RaSr2Se3 (P-3m1, #164) was studied in PET-MAD-S 1.6 (machine-learned potential), where its V/N equals 33.8 Å^3/atom.
PdGeS4 (P2/m, #10) (at p = 8 GPa) was studied in optPBE-vdW, where its V/N equals 17.5 Å^3/atom.
Within N12, V7Al (Cmmm, #65) is found to have a V/N of 13.1 Å^3/atom.
Within PET-MAD-S 1.6+D3(BJ) (machine-learned potential), Sb2S2Se (R-3m, #166) (under biaxial strain of -1.5% in the (0001) plane) is found to have a V/N of 24.7 Å^3/atom.
Within GGA-PBEsol, InGaAs2O8 (P-1) is found to have a V/N of 10.2 Å^3/atom.
Within DFT-LDA, CaBiN (Pmmn, #59) is found to have a V/N of 20.3 Å^3/atom.
PbHg3ZnS5 (R3m, #160) was studied in HSE06 hybrid DFT, where its V/N equals 26.3 Å^3/atom.
W3Te4 (P63/m) was studied in r2SCAN meta-GGA, where its V/N equals 24.5 Å^3/atom.
Within SevenNet-0+D3(BJ) (machine-learned potential), BeMn3Se4 (Cm, #8) (remark: doubtful) is found to have a V/N of 22.3 Å^3/atom.
Within GGA-PBEsol, BeZnTe2 (P-4m2, #115) is found to have a V/N of 24.9 Å^3/atom.
CuCoP (F-43m) was studied in SCAN+rVV10, where its V/N equals 11.9 Å^3/atom.
Within MACE-MPA-0 (machine-learned potential), RbKAuAs (P21/m) (-0.75% biaxial strain in the (010) plane) is found to have a V/N of 32.1 Å^3/atom.
Within PET-MAD-S 1.6 (machine-learned potential), Ti3InB (Pm-3m, #221) is found to have a V/N of 16.0 Å^3/atom.
Na2AsH (I4mm, #107) was studied in PET-OMAD-S (machine-learned potential), where its V/N equals 21.5 Å^3/atom.
SrPdNi (Imma) was studied in GGA-PBEsol, where its V/N equals 17.9 Å^3/atom.
L12 TiPd3 (under biaxial strain of +0.75% in the (111) plane) was studied in HSE06 hybrid DFT, where its V/N equals 14.8 Å^3/atom. As measured, unstrained TiPd3 (Pm-3m) has a volume of 13.94 Å³/atom (diffraction).